Computed values

HfSeTe in #12, As incorporated on the Se sublattice (As_Se), 1/12 substitution | r2SCAN+D3(BJ) | density of states within about 0.4 eV of the Fermi level 0.162 states/eV per atom
In3Pd7 in #12 | r2SCAN | shortest distance between two atoms 2.694 Å
SnGdO in #129, neutral Gd vacancy defect (v_Gd), periodic cell with 24 atoms | r2SCAN+SOC (remark: doubtful) | density of states within about 0.4 eV of the Fermi level 0.293 states/eV per atom
Y3Sc5N8 in P2/m, neutral N vacancy (site 4 of 4), 32-atom cell | r2SCAN | calculated widest gap near the Fermi level 0.603 eV | calculated gap between filled and empty levels 0.000 eV
FeCuCa2O3S in #129, (1 0 0) facet, 9.4 Å thin film | HSE06 | net magnetic moment 0.62 μB/atom
Al2NiCoIr2Zr2 in #115 | PBEsol | density of states within about 0.4 eV of the Fermi level 0.568 states/eV per atom | spin polarisation near the Fermi level 11.97 % | largest spin moment on one atom 1.049 μB
Al5Cu4Rh, (110)-oriented film, approx. thickness: 9 Å, orientation: {310} (parent cubic basis), substitution: Ni for outermost Cu | PBEsol | density of states within about 0.2 eV of the Fermi level 0.442 states/eV per atom
Ga2V6C in #139, (1 0 1) facet, 4.4 Å thin film | LDA | work function 4.42 eV
IrTa8 in #139, neutral Ir antisite on the Ta site (Ir_Ta) (14-fold site), periodic cell with 27 atoms | HSE06 | density of states within about 0.4 eV of the Fermi level 0.670 states/eV per atom
CrWO4 in #65, Sb incorporated on the W sublattice (Sb_W), 1/4 substitution | r2SCAN (remark: not the ground state; doubtful: the cells may differ in a second way, such as a distortion that only some of them made, so their differences needn't come from the stated change) | density of states within about 0.4 eV of the Fermi level 0.117 states/eV per atom | spin polarisation near the Fermi level 49.17 % | net spin moment of the cell 13 μB
calcium hexafluorozirconate in #67, neutral Ca vacancy defect (v_Ca), periodic cell with 32 atoms | r2SCAN+D3(BJ) | calculated widest gap near the Fermi level 5.578 eV | calculated gap between filled and empty levels 1.193 eV
wurtzite-derived magnesium germanium nitride | mBEEF | calculated widest gap near the Fermi level 3.344 eV | calculated gap between filled and empty levels 3.344 eV; vs experiment: MgGeN2 (Pna21): band gap 4.28 eV (film, optical transmittance)
Y3Zr3TaN8 in R-3m, neutral Y-on-Zr antisite, 30-atom cell, from the pure elements | r2SCAN+rVV10 | formation energy 0.44 eV
Sc2La2Ge2N in #139, neutral Ge antisite on the Sc site (Ge_Sc), periodic cell with 35 atoms | BLYP | density of states within about 0.4 eV of the Fermi level 0.614 states/eV per atom
Rh2ThB2C in #139, (1 0 0) facet, 5.8 Å thin film | PBEsol | work function 4.24 eV
InPdPtCa in #216 | HSE06 | density of states within about 0.4 eV of the Fermi level 0.382 states/eV per atom
TaTiO4 in #14 | MACE-MPA-0 (machine-learned potential) | formation energy -3.02 eV/atom
HfTa2C2 in Immm | r2SCAN | volume 13.7 Å³/atom
beta-CuCNS in #186 | BLYP | calculated widest gap near the Fermi level 2.057 eV | calculated gap between filled and empty levels 2.057 eV; vs experiment: band gap 3.6 eV
SnCrO4 in #119 | PBEsol | volume 12.1 Å³/atom
Ti2WCu4Al in P21/m | rev-vdW-DF2 (remark: doubtful: it includes the strain energy of another functional's geometry) | formation energy -0.03 eV/atom
TiVCSi in Pmm2, neutral C vacancy, 32-atom cell | r2SCAN | mean outward shift of the defect site's first shell of neighbours 0.050 Å | largest shift of a host atom 0.119 Å
Cu2Ir7Y2La in #12, Ca incorporated on the Y sublattice (Ca_Y), 1/6 substitution | r2SCAN | substitution energy 1.10 eV
magnesium selenate in #82, vanadium incorporated on the Se sublattice, 1/8 substitution | r2SCAN | net spin moment of the cell 1 μB | largest spin moment on one atom 0.247 μB